Computed values

| Formula | Symmetry | Case | Functional | Remark | Result | experiment |
|---|---|---|---|---|---|---|
| triclinic niobium pentabromide | P-1, #2 | - | r²SCANh | - | lattice parameter a 6.721 Å; length of lattice vector b 7.298 Å; lattice constant c 9.852 Å; α 109.22 degrees; beta 90.97 degrees; interaxial angle gamma 116.08 degrees | - |
| rock-salt LaS | Fm-3m | - | LAK | without LO-TO splitting | ω_max(Γ) 242 cm-1 | - |
| rock-salt BaTe | Fm-3m | - | rev-vdW-DF2 | - | volume 42.8 Å3/atom | volume = 42.62 Å³/atom (diffraction) |
| rock salt rubidium chloride | - | - | DFT (r2SCAN) | - | ΔHf -2.22 eV/atom | formation enthalpy = -430.5 kJ/mol (298 K, thermochemical table) |
| NaBaP3O9 | P212121 | - | B3LYP | - | ΔHf -2.59 eV/atom | - |
| hexagonal cadmium selenide | - | - | r²SCAN0 | of the electrons alone, at long wavelengths | n 2.37; double refraction 0.0120 | refractive index = 2.542 (at 1014 nm), size of the birefringence = 0.0195 (single crystal, at 2600 nm) |
| manganese metasilicate clinopyroxene | - | - | BEEF-vdW | in its own antiferromagnetic order | magnetic moment per atom 0.00 μB/atom | - |
| Y-124 (Y-124) | - | - | DFT-PBE | - | magnetic moment per atom 0.00 μB/atom | - |
| α-dysprosium | - | - | BEEF-vdW | 4f moments left out | magnetic moment per atom 0.00 μB/atom | saturation moment per atom = 10.33 μB (low-temperature saturation magnetization) |
| NaCl-type neodymium nitride | - | on the r2SCAN structure | r²SCAN0 | 4f levels left out | calculated electronic band gap 1.44 eV | - |
| orthorhombic Cr3B4 | Immm, #71 | - | RPBE | - | Cr spin moment 0.00 Bohr magnetons | - |
| L21 Cu2MnAl | - | - | revPBE | - | magnetic moment per atom 0.89 μB/atom | saturation moment per atom = 0.95 μB (moment per Mn) |